DFT results

bismuth diselenide (BiSe₂) (space group C2/m, no. 12) (temp. 600 K) was studied in r2SCAN+rVV10, where its lattice thermal conductivity equals 0.79 W/(m K), its isotopically pure lattice thermal conductivity equals 0.79 W/(m K), its lattice thermal conductivity in 100 nm grains equals 0.66 W/(m K), its lattice thermal diffusivity equals 0.54 mm²/s, its isochoric heat capacity equals 1.47 MJ/(m³ K) and its heat capacity weighted anharmonic linewidth percent of frequency equals 7.8.
Within r2SCAN+U, monoclinic La₂ZnMnO₆ (temp. 600 K) is found to have a lattice thermal conductivity (a) of 2.2 W/(m K), a lattice thermal conductivity (b) of 1.9 W/(m K) and a lattice thermal conductivity (c) of 2.1 W/(m K).
Within r²SCAN, Co5MnSe8 (space group F-43m) (at 600 K) is found to have a lattice thermal conductivity of 5.8 W/(m K), an isotopically pure lattice thermal conductivity of 5.9 W/(m K), a lattice thermal conductivity in 100 nm grains of 3.9 W/(m K), a lattice thermal diffusivity of 2.6 mm²/s, an isochoric heat capacity of 2.22 MJ/(m³ K) and a heat capacity weighted anharmonic linewidth percent of frequency of 1.2.
MoO2F2 (space group Cmcm) (at 600 K) was studied in r2SCAN+rVV10, where its lattice thermal conductivity equals 2.4 W/(m K), its isotopically pure lattice thermal conductivity equals 2.4 W/(m K), its lattice thermal conductivity in 100 nm grains equals 2.3 W/(m K), its lattice thermal diffusivity equals 0.82 mm²/s, its isochoric heat capacity equals 2.98 MJ/(m³ K) and its heat capacity weighted anharmonic linewidth percent of frequency equals 5.7.
As measured, GaS (P63/mmc) has a thermal conductivity of 10 W/(m K) (single crystal, in the basal plane, 295 K, steady-state heat flow). gallium(II) sulfide (GaS) (space group R3̄m, no. 166) (temp. 300 K) was studied in r2SCAN+rVV10, where its lattice thermal conductivity equals 23 W/(m K), its isotopically pure lattice thermal conductivity equals 24 W/(m K), its lattice thermal conductivity in 100 nm grains equals 11 W/(m K), its lattice thermal diffusivity equals 14 mm²/s, its isochoric heat capacity equals 1.72 MJ/(m³ K) and its heat capacity weighted anharmonic linewidth percent of frequency equals 0.53.
Within r²SCAN, CaRh₂O₄ (space group Pnma, no. 62) (temp. 600 K) is found to have a lattice thermal conductivity of 6.2 W/(m K), an isotopically pure lattice thermal conductivity of 6.3 W/(m K), a lattice thermal conductivity in 100 nm grains of 4.9 W/(m K), a lattice thermal diffusivity of 1.8 mm²/s, an isochoric heat capacity of 3.54 MJ/(m³ K) and a heat capacity weighted anharmonic linewidth percent of frequency of 3.8.
Within r2SCAN+U, CaMn₂SnO₆ (space group R3, no. 146) (temp. 600 K) is found to have a lattice thermal conductivity of 3.7 W/(m K), an isotopically pure lattice thermal conductivity of 3.7 W/(m K), a lattice thermal conductivity in 100 nm grains of 2.8 W/(m K), a lattice thermal diffusivity of 1.1 mm²/s, an isochoric heat capacity of 3.33 MJ/(m³ K) and a heat capacity weighted anharmonic linewidth percent of frequency of 3.8.
ZnGeTeO6 (space group P312) (at 300 K) was studied in r²SCAN, where its lattice thermal conductivity (a) equals 8.9 W/(m K), its lattice thermal conductivity (b) equals 8.9 W/(m K) and its lattice thermal conductivity (c) equals 5.6 W/(m K).
Within r²SCAN, ordered Mg₀.₅Zn₀.₅SiAs₂ (space group I4̄, no. 82) (temp. 600 K) is found to have a lattice thermal conductivity (a) of 7.3 W/(m K), a lattice thermal conductivity (b) of 7.3 W/(m K) and a lattice thermal conductivity (c) of 7.3 W/(m K).
Within r2SCAN+U, Mg3FeSi2O8 (space group Pmc21) (at 600 K) is found to have a lattice thermal conductivity of 4.0 W/(m K), an isotopically pure lattice thermal conductivity of 4.0 W/(m K), a lattice thermal conductivity in 100 nm grains of 3.4 W/(m K), a lattice thermal diffusivity of 1.1 mm²/s, an isochoric heat capacity of 3.50 MJ/(m³ K) and a heat capacity weighted anharmonic linewidth percent of frequency of 3.2.
Within r²SCAN, In2O3 (space group Pbcn) (at 600 K) is found to have a lattice thermal conductivity of 5.6 W/(m K), an isotopically pure lattice thermal conductivity of 5.6 W/(m K), a lattice thermal conductivity in 100 nm grains of 3.9 W/(m K), a lattice thermal diffusivity of 1.8 mm²/s, an isochoric heat capacity of 3.16 MJ/(m³ K) and a heat capacity weighted anharmonic linewidth percent of frequency of 4.2.
γ-Y2Si2O7 (space group P21/c) (at 600 K) was studied in r²SCAN, where its lattice thermal conductivity equals 3.1 W/(m K), its isotopically pure lattice thermal conductivity equals 3.1 W/(m K), its lattice thermal conductivity in 100 nm grains equals 2.5 W/(m K), its lattice thermal diffusivity equals 1.1 mm²/s, its isochoric heat capacity equals 2.84 MJ/(m³ K) and its heat capacity weighted anharmonic linewidth percent of frequency equals 4.1.
Within r2SCAN+U, SrVO₃ (space group P1̄, no. 2) (temp. 300 K) is found to have a lattice thermal conductivity of 2.6 W/(m K), an isotopically pure lattice thermal conductivity of 2.7 W/(m K), a lattice thermal conductivity in 100 nm grains of 2.2 W/(m K), a lattice thermal diffusivity of 1.2 mm²/s, an isochoric heat capacity of 2.22 MJ/(m³ K) and a heat capacity weighted anharmonic linewidth percent of frequency of 3.7.
Ge2P2S6 (space group P21/c) (at 600 K) was studied in r²SCAN, where its lattice thermal conductivity equals 0.91 W/(m K), its isotopically pure lattice thermal conductivity equals 0.91 W/(m K), its lattice thermal conductivity in 100 nm grains equals 0.78 W/(m K), its lattice thermal diffusivity equals 0.53 mm²/s, its isochoric heat capacity equals 1.72 MJ/(m³ K) and its heat capacity weighted anharmonic linewidth percent of frequency equals 5.5.
Within r²SCAN, La₃BS₆ (space group Cmc2₁, no. 36) (temp. 300 K) is found to have a lattice thermal conductivity (a) of 2.3 W/(m K), a lattice thermal conductivity (b) of 1.9 W/(m K) and a lattice thermal conductivity (c) of 2.8 W/(m K).
Within r2SCAN+U, Y2CoMnO6 (space group P21/c) (at 300 K) is found to have a lattice thermal conductivity (a) of 6.4 W/(m K), a lattice thermal conductivity (b) of 6.5 W/(m K) and a lattice thermal conductivity (c) of 6.6 W/(m K).
Within r2SCAN+rVV10, Sr₂SnS₄ (space group Ama2, no. 40) (temp. 300 K) is found to have a lattice thermal conductivity of 0.69 W/(m K), an isotopically pure lattice thermal conductivity of 0.69 W/(m K), a lattice thermal conductivity in 100 nm grains of 0.60 W/(m K), a lattice thermal diffusivity of 0.48 mm²/s, an isochoric heat capacity of 1.44 MJ/(m³ K) and a heat capacity weighted anharmonic linewidth percent of frequency of 4.1.
FeCr₂SeS₃ (space group Cm, no. 8) (temp. 600 K) was studied in r²SCAN, where its lattice thermal conductivity equals 1.6 W/(m K), its isotopically pure lattice thermal conductivity equals 1.6 W/(m K), its lattice thermal conductivity in 100 nm grains equals 1.3 W/(m K), its lattice thermal diffusivity equals 0.68 mm²/s, its isochoric heat capacity equals 2.29 MJ/(m³ K) and its heat capacity weighted anharmonic linewidth percent of frequency equals 5.0.
orthorhombic perovskite calcium hafnium sulfide (temp. 300 K) was studied in r²SCAN, where its lattice thermal conductivity equals 2.4 W/(m K), its isotopically pure lattice thermal conductivity equals 2.4 W/(m K), its lattice thermal conductivity in 100 nm grains equals 1.7 W/(m K), its lattice thermal diffusivity equals 1.4 mm²/s, its isochoric heat capacity equals 1.74 MJ/(m³ K) and its heat capacity weighted anharmonic linewidth percent of frequency equals 2.6.
β-SbO2 (space group C2/c) (at 300 K) was studied in r²SCAN, where its lattice thermal conductivity equals 10 W/(m K), its isotopically pure lattice thermal conductivity equals 10 W/(m K), its lattice thermal conductivity in 100 nm grains equals 5.8 W/(m K), its lattice thermal diffusivity equals 4.1 mm²/s, its isochoric heat capacity equals 2.45 MJ/(m³ K) and its heat capacity weighted anharmonic linewidth percent of frequency equals 1.4.
AgAl₃As₂Se₂ (space group P4̄m2, no. 115) (temp. 300 K) was studied in r²SCAN, where its lattice thermal conductivity equals 2.6 W/(m K), its isotopically pure lattice thermal conductivity equals 2.6 W/(m K), its lattice thermal conductivity in 100 nm grains equals 2.1 W/(m K), its lattice thermal diffusivity equals 1.7 mm²/s, its isochoric heat capacity equals 1.58 MJ/(m³ K) and its heat capacity weighted anharmonic linewidth percent of frequency equals 2.6.
Within r2SCAN+rVV10, YAsS₃ (space group Ama2, no. 40) (temp. 600 K) is found to have a lattice thermal conductivity (a) of 0.86 W/(m K), a lattice thermal conductivity (b) of 0.79 W/(m K) and a lattice thermal conductivity (c) of 0.57 W/(m K).
PrRhO3 (space group Pnma) (at 300 K) was studied in r²SCAN, where its lattice thermal conductivity (a) equals 7.7 W/(m K), its lattice thermal conductivity (b) equals 6.8 W/(m K) and its lattice thermal conductivity (c) equals 7.3 W/(m K).
MnVO₄ (space group Imma, no. 74) (temp. 300 K) was studied in r2SCAN+U, where its lattice thermal conductivity (a) equals 18 W/(m K), its lattice thermal conductivity (b) equals 15 W/(m K) and its lattice thermal conductivity (c) equals 4.6 W/(m K).